PBEsol run on InAlO3 [R3c, rhombohedral], -1% uniaxial strain along [1-100] finished: cell parameter a = 5.119 Å, lattice constant c = 13.41 Å, volumetric mass density = 6.172 g/cm^3, mean nearest-neighbour distance = 1.933 Å, shortest Al–X distance (X in the first shell) = 1.889 Å, largest Al–ligand distance in the first coordination shell = 1.996 Å
PBE run on CuCo2Ni [Pmm2, orthorhombic] finished: cell parameter a = 2.503 Å, lattice parameter b = 4.130 Å, lattice constant c = 4.317 Å, volumetric mass density = 8.935 g/cm^3, mean nearest-neighbour distance = 2.484 Å, shortest Ni–X distance (X in the first shell) = 2.492 Å
PBEsol run on AlVSe4 [I-4], -2.4% biaxial strain in the (001) plane finished: cell parameter a = 5.323 Å, lattice constant c = 10.33 Å, volumetric mass density = 4.468 g/cm^3, mean nearest-neighbour distance = 2.301 Å, shortest Se–X distance (X in the first shell) = 2.279 Å, largest Se–ligand distance in the first coordination shell = 2.407 Å
PBEsol run on Sc2In2AlN5 [R3m, rhombohedral] finished: cell parameter a = 3.175 Å, lattice constant c = 38.44 Å, volumetric mass density = 6.182 g/cm^3, mean nearest-neighbour distance = 2.209 Å
PBE+D3(BJ) run on SnGeGaSb3Te8 [Pm], +1.2% uniaxial strain along [010] finished: cell parameter a = 7.216 Å, lattice parameter b = 4.211 Å, lattice constant c = 13.61 Å, volumetric mass density = 6.728 g/cm^3, mean nearest-neighbour distance = 2.921 Å, shortest Sn–X distance (X in the first shell) = 2.999 Å
r2SCAN run on AuNaTe4 [P2/c, monoclinic], at 8 GPa finished: cell parameter a = 8.850 Å, lattice parameter b = 4.218 Å, lattice constant c = 9.920 Å, volumetric mass density = 7.691 g/cm^3, mean nearest-neighbour distance = 2.694 Å, shortest Te–X distance (X in the first shell) = 2.638 Å
PBE run on Hf4ZrCN4 [R3m, rhombohedral], -1.2% uniaxial strain along [1-100] finished: cell parameter a = 3.209 Å, lattice constant c = 39.68 Å, volumetric mass density = 12.20 g/cm^3, mean nearest-neighbour distance = 2.255 Å, shortest Zr–X distance (X in the first shell) = 2.293 Å, largest Zr–ligand distance in the first coordination shell = 2.358 Å
r2SCAN run on beta-Li2SO4, -0.75% uniaxial strain along [010] finished: cell parameter a = 8.466 Å, lattice parameter b = 4.908 Å, volumetric mass density = 2.240 g/cm^3, mean nearest-neighbour distance = 1.604 Å, shortest S–X distance (X in the first shell) = 1.478 Å, largest S–ligand distance in the first coordination shell = 1.483 Å [experiment: Li2SO4 (P21/c): a = 8.474 Å (diffraction, on the paper's own axes); unstrained Li2SO4 (monoclinic, P21/c): density 2.21 g/cm³ (298 K)]
PBEsol run on InGa2AlP4 [Amm2, orthorhombic] finished: cell parameter a = 3.926 Å, lattice parameter b = 7.848 Å, lattice constant c = 11.14 Å, volumetric mass density = 3.921 g/cm^3, mean nearest-neighbour distance = 2.379 Å, shortest Al–X distance (X in the first shell) = 2.378 Å
r2SCAN+rVV10 run on MgSnS2 [P4/nmm], at 2 GPa finished: cell parameter a = 4.870 Å, lattice constant c = 7.994 Å, volumetric mass density = 3.628 g/cm^3, mean nearest-neighbour distance = 2.567 Å
PBEsol run on K3MoF6 [Fm-3m, cubic], at 15 GPa finished: cell parameter a = 8.368 Å, volumetric mass density = 3.710 g/cm^3, mean nearest-neighbour distance = 2.191 Å [experiment: K3MoF6 ((NH4)3FeF6 type, Fm-3m) at ambient pressure: a = 8.784 Å (single crystal, X-ray diffraction), density 3.23 g/cm³]
PBEsol run on Si3GeSn2 [I-4m2, tetragonal] finished: cell parameter a = 4.131 Å, lattice constant c = 17.56 Å, volumetric mass density = 4.370 g/cm^3, mean nearest-neighbour distance = 2.512 Å, shortest Ge–X distance (X in the first shell) = 2.454 Å, largest Ge–ligand distance in the first coordination shell = 2.454 Å
PBEsol run on InGa2Al3P6 [Cm, monoclinic] finished: cell parameter a = 12.96 Å, lattice parameter b = 3.905 Å, lattice constant c = 11.06 Å, volumetric mass density = 3.418 g/cm^3, mean nearest-neighbour distance = 2.371 Å, angle between the a and c axes of the conventional cell = 115.2 °
PBEsol run on Ge5Si3 [Pmm2, orthorhombic] finished: cell parameter a = 3.940 Å, lattice parameter b = 7.879 Å, lattice constant c = 5.570 Å, volumetric mass density = 4.297 g/cm^3, mean nearest-neighbour distance = 2.404 Å
PBE+U run on FeCo3P4O16 [Pm, monoclinic] finished: cell parameter a = 4.868 Å, lattice parameter b = 5.939 Å, lattice constant c = 9.749 Å, angle between the a and c axes of the conventional cell = 90.60 °
r2SCAN run on Pb2Si [Imm2, orthorhombic], +0.75% uniaxial strain along [100] finished: cell parameter a = 4.535 Å, lattice parameter b = 13.65 Å, lattice constant c = 6.520 Å, volumetric mass density = 7.279 g/cm^3, mean nearest-neighbour distance = 2.740 Å, shortest Pb–X distance (X in the first shell) = 2.689 Å